We ran DFT-PBEsol on TaVAu6 (Cmmm) (remark: without LO-TO splitting) and found that its highest zone-center phonon is 186 cm-1.
We ran DFT-HSE06 on tetragonal AgInSe2 (-4.5% uniaxial deformation along [110], cell otherwise fixed) (remark: without LO-TO splitting) and found that its highest zone-center phonon is 222 cm-1. As measured, unstrained AgInSe2 (I-42d) has a highest zone-centre phonon of 219 cm⁻¹ (single crystal, polarised far-infrared reflectivity at room temperature).
When SnGe2Si5 (#25) is calculated with DFT-PBEsol (remark: without LO-TO splitting), the highest zone-center phonon is 460 cm-1.
We ran EAM (force field) on Cu2NiPt (#123) (remark: without LO-TO splitting) and found that its highest zone-center phonon is 278 cm-1.
When Ag2VAsO6 (P-1) is calculated with DFT-r2SCAN (remark: without LO-TO splitting), the highest zone-center phonon is 951 cm-1.
We ran PET-OMat-S (machine-learned potential) on YRh3Sn2 (P6mm) (remark: without LO-TO splitting) and found that its highest zone-center phonon is 234 cm-1.
We ran DFT-HSE06 on SiSn (#186) ((0001) in-plane biaxial strain of -2%) (remark: without LO-TO splitting) and found that its highest zone-center phonon is 370 cm-1.
When Au2MgZn (#123) (constrained to the Au2AgZn lattice) is calculated with DFT-r2SCAN (remark: without LO-TO splitting), the highest zone-center phonon is 234 cm-1.
We ran DFT-PBEsol on SrCuH3 (Cmc21) (at 10 GPa) (remark: without LO-TO splitting) and found that its highest zone-center phonon is 1656 cm-1.
When Rb2CaThSe4 (#10) is calculated with DFT-PBEsol (remark: without LO-TO splitting), the highest zone-center phonon is 203 cm-1.
When PtTe3 (#123) is calculated with DFT-PBEsol (remark: without LO-TO splitting), the highest zone-center phonon is 195 cm-1.
We ran SevenNet-l3i5 (machine-learned potential) on RbK2TlBr4 (P2/m) (remark: without LO-TO splitting) and found that its highest zone-center phonon is 108 cm-1.